According to LDA, GaIn$_{3}$Te$_{3}$Se [Cm] (remark: doubtful: it includes the strain energy of another functional's geometry) has a formation energy of -0.31 eV per atom. At the r²SCAN level, TiSSe [I212121] shows a calculated band gap of 1.30 eV. According to PBEsol, CrMgRbCsH$_{6}$ [P3m1] (AFM, alternating (10$\bar{1}$0) planes) has a net magnetic moment of 0.00 μB per atom. At the LDA level, CrAsS$_{4}$ [C2/m] (initial symmetry C2/m, configuration 2) shows a net magnetic moment of 0.35 μB per atom. According to WC, Ir6LiAl5 [Cmmm] has a density of states within about 0.4 eV of the Fermi level of 0.205 states/eV per atom. According to SevenNet-l3i5+D3(BJ) (machine-learned potential), AgNCO [P2$_{1}$/m] (pressurized to 4.5 GPa) has a volume of 12.6 Å³ per atom. Experiment gives AgNCO (P21/m) at ambient pressure a volume of 14.89 Å³/atom (diffraction). At the r²SCAN level, Al$_{2}$Ag$_{3}$Sr [P6/mmm] (+1.5% uniaxial deformation along [0001]) shows a lattice constant a of 5.762 Å, a lattice constant c of 4.330 Å, a density of 6.204 g/cm³, a mean distance to the nearest neighbour of 2.830 Å, a shortest distance from Ag to its first shell of neighbours of 2.730 Å and a longest distance from Ag to its first shell of neighbours of 2.881 Å. According to HSE06, VIn$_{2}$AsO$_{8}$ [I$\bar{4}$] has a calculated band gap of 3.90 eV. At the r²SCAN level, IrCs$_{2}$F$_{6}$ [Fm$\bar{3}$m] shows a lattice constant a of 9.010 Å, a density of 5.194 g/cm³, a mean distance to the nearest neighbour of 2.235 Å, a shortest distance from Cs to its first shell of neighbours of 3.199 Å and a longest distance from Cs to its first shell of neighbours of 3.199 Å. According to HSE06, Ga$_{3}$Al$_{2}$N$_{3}$As$_{2}$ [C2] has a volume of 14.6 Å³ per atom. According to r²SCAN, Mo$_{6}$Ta$_{5}$Nb [Immm] (pressurized to 9 GPa) has a density of states within about 0.4 eV of the Fermi level of 0.671 states/eV per atom. At the r2SCAN+D3(BJ) level, C$_{18}$H$_{10}$S$_{4}$ [P$\bar{1}$] (pressurized to 8 GPa) shows a mean electron effective mass of 0.51 electron masses.